| crystal | symmetry | case | functional | remark | result | experiment |
|---|---|---|---|---|---|---|
| Hg₂Cd₄Se₂TeS₃ | C2 | at 6 GPa | r²SCAN | without LO-TO splitting | top optical phonon 314 cm⁻¹ | - |
| Zn₄OTe₃ | P-43m | +3% biaxial strain in the (001) plane, other dimensions held | PBEsol | without LO-TO splitting | top optical phonon 302 cm⁻¹ | - |
| Sc4Se4TeS | C2/m | - | r²SCAN | doubtful | static permittivity 22.5 | - |
| MoSi2-type AlCr₂ | - | +2% uniaxial strain along [100] | r²SCAN | - | volume 12.5 Å³ per atom | - |
| half-Heusler lithium zinc phosphide | - | - | PBEsol | - | volume 15.1 Å³ per atom | volume = 16.08 Å³/atom (diffraction) |
| MoIrRuNb | Pmmm | on the lattice of NbRuIrCo | r²SCAN | - | resistivity at 300 K 11.3 μΩ cm | - |
| Ru₂VSi | Fm-3m | at 5 GPa | HSE06 | not the ground state | computed band gap 0.00 eV | - |
| CuAl | Pm-3m | +1.6% biaxial strain in the (001) plane | PET-OMat-S (machine-learned potential) | - | energy relative to the unstrained cell -0.262 meV/atom; mean in-plane stress, positive in tension -0.140 GPa | - |